Calculated properties

perovskite gadolinium scandium oxide; vdW-DF-cx; lattice constant a: 5.735 Å; lattice constant b: 7.907 Å; lattice constant c: 5.459 Å [experiment: a = 5.745, b = 7.929, c = 5.481 Å (diffraction, on the paper's own axes)]
h-terbium indate; r²SCAN+D4; lattice constant a: 6.298 Å; lattice constant c: 12.256 Å [experiment: a = 6.319, c = 12.295 Å (hexagonal YMnO3 type)]
HoVO4 in I41/amd; revTPSS; lattice constant a: 7.123 Å; lattice constant c: 6.258 Å [experiment: a = 7.06, c = 6.25 Å (diffraction)]
CaMg<sub>2</sub>Bi<sub>2</sub> in P-3m1, no. 164; r²SCAN; lattice constant a: 4.746 Å; lattice constant c: 7.694 Å [experiment: a = 4.733, c = 7.678 Å (CaAl2Si2 type, trigonal, 300 K, neutron powder diffraction)]